Calculated properties

Compound; Space group; Method; Atomic volume [Å3/atom]; lab value
DyAuIn; P-62m, no. 189; r2SCAN meta-GGA; 22.6; volume 22.18 Å³/atom (diffraction)
DyCo12B6; R-3m, no. 166; r2SCAN meta-GGA; 9.7; -
Mg8PdCu2; Immm, no. 71; r2SCAN meta-GGA; 18.4; -
Gd2WO6; P2/c; r2SCAN meta-GGA; 12.9; -
ThV2O6(SeO3); Pbcm, no. 57; r2SCAN meta-GGA; 13.7; volume 13.62 Å³/atom (100 K, diffraction)
Mn4Ga11; P-1, no. 2; r2SCAN meta-GGA; 15.4; -
Fr2YbInI6; Fm-3m, no. 225; r2SCAN+rVV10; 46.4; -
Sc2HfRh3Ge3; Amm2, no. 38; r2SCAN meta-GGA; 16.4; -
Ca10Bi4O3; I4/mmm, no. 139; r2SCAN+rVV10; 24.1; -
TiMn4Pd15; P4/mmm, no. 123; r2SCAN meta-GGA; 14.8; -
Ba4GaBr3; P2/c, no. 13; r2SCAN+rVV10; 38.2; -
ordered In1.5Ga0.5Br3; Cmc21, no. 36; r2SCAN+rVV10; 34.9; -